{"formula": "Mo3C2Si", "sg": "P63/mmc, no. 194", "xc": "r²SCAN", "V/N [A^3/atom]": 12}
{"formula": "ScB3N4", "sg": "P3m1, no. 156", "xc": "GGA-PBE", "V/N [A^3/atom]": 8}
{"formula": "fluorite-type tin(IV) oxide", "sg": "Fm-3m, no. 225", "xc": "r²SCAN", "V/N [A^3/atom]": 11, "measured": "SnO2 (P42/mnm): volume = 11.91 Å³/atom (diffraction)"}
{"formula": "trilithium vanadate", "sg": "Pnma, no. 62", "case": "+1.5% uniaxial strain along [001]", "xc": "PET-OMAD-S+D3(BJ) (machine-learned potential)", "V/N [A^3/atom]": 10, "measured": "unstrained Li3VO4 (Pmn21): volume = 10.65 Å³/atom (diffraction)"}
{"formula": "VNbO4", "sg": "Cmmm, no. 65", "xc": "CHGNet 0.3.0 (machine-learned potential)", "V/N [A^3/atom]": 12}
{"formula": "ordered ZnS0.5Se0.25Te0.25", "sg": "P3m1, no. 156", "case": "P3m1 order with 40% unlike pairs", "xc": "GGA-PBEsol", "V/N [A^3/atom]": 22}
{"formula": "PbSi4C5", "sg": "R3m", "xc": "PET-OMat-S (machine-learned potential)", "V/N [A^3/atom]": 12}
{"formula": "beta-manganese(II) pyrovanadate", "sg": "C2/m, no. 12", "case": "+2.4% uniaxial strain along [010]", "xc": "MACE-MPA-0 (machine-learned potential)", "V/N [A^3/atom]": 14, "measured": "unstrained Mn2V2O7 (C2/m): volume = 12.85 Å³/atom (diffraction)"}
{"formula": "GeTi2O6", "sg": "C222", "xc": "rigid-ion Morse (force field)", "V/N [A^3/atom]": 18}
{"formula": "FePtNi", "sg": "P3m1", "case": "+3% biaxial strain in the (0001) plane", "xc": "EAM (force field)", "V/N [A^3/atom]": 13}
{"formula": "ordered PbBr0.5I1.5", "sg": "P3m1, no. 156", "xc": "SevenNet-l3i5+D3(BJ) (machine-learned potential)", "V/N [A^3/atom]": 40}
{"formula": "simple cubic elemental tin", "xc": "LDA", "V/N [A^3/atom]": 27, "measured": "Sn (I41/amd): volume = 27.05 Å³/atom (diffraction)"}
{"formula": "FePt2Ni", "sg": "P4/mmm", "xc": "GGA-PBE", "V/N [A^3/atom]": 14}
{"formula": "ordered W0.25Mo0.75S2", "sg": "Imm2, no. 44", "case": "+1% biaxial strain in the (010) plane", "xc": "PBE+D3(BJ)", "V/N [A^3/atom]": 18}
{"formula": "YSiGeNbS8", "sg": "I-4m2, no. 119", "case": "-3% biaxial strain in the (001) plane", "xc": "MACE-MPA-0 (machine-learned potential)", "V/N [A^3/atom]": 22}
{"formula": "ordered Mg0.5Zn0.5O", "sg": "Cm, no. 8", "case": "Cm order", "xc": "rigid-ion Morse (force field)", "V/N [A^3/atom]": 12}